| formula | space group | theory | remark | result | measured |
|---|---|---|---|---|---|
| NaTl-type LiZn | Fd-3m | r2SCAN | - | electron-phonon coupling strength λ 0.429; electron mean free path at 300 K 12.19 nm | - |
| A15 V3Co | - | PBEsol | - | cell parameter a 4.590 angstrom; theoretical density 7.272 g/cm³; mean NN distance 2.363 angstrom | a = 4.675 Å (cubic) |
| HfTaN2 | P-6m2 | PBE | - | enthalpy of formation -1.38 eV per atom | - |
| LiH (lithium hydride) | Fm-3m | LDA | without LO-TO splitting | highest Γ-point phonon frequency 649 1/cm | highest zone-centre phonon 592.4 cm⁻¹ |